Simulation summary

Formula  Space group  Theory  Volume per atom [Å³/atom]  expt.
Sr7AgCu24O32  Cmmm, #65  r²SCAN+U  13  -
MgPd3Te6  P-31m, #162  PBEsol  24  -
YMnFeO4  P2/m, #10  r2SCAN  13  -
KTi13Ta3C11O8  P3m1, #156  r2SCAN  13  -
cubic double perovskite Ba2ScTaO6  -  PBE0  14  -
AgPO3  C2/c, #15  r2SCAN  13  AgPO3 (P21/c): volume = 13.11 Å³/atom (diffraction)
CaAg3Nb11O30  R3, #146  r2SCAN  12  -
Cs2AuGa7  R-3m, #166  r²SCAN+rVV10  29  -
CsAt  Pm-3m, #221  r²SCAN+rVV10  50  -
TiTaS4  C2/c, #15  rev-vdW-DF2  20  -
MgZnBeTe3  P3_1, #144  r²SCAN+rVV10  28  -
Ba4Mo14N21  P-6  r2SCAN  12  -
Zr8C3Se6  P2_1/m, #11  r2SCAN  19  -
AgGa5Se8  P1, #1  r²SCAN+rVV10  24  -
Mg2Sc2Sn2O9  Pbcn, #60  HSE06  12  -
CsCu2PaSe4  P2/m, #10  r2SCAN  28  -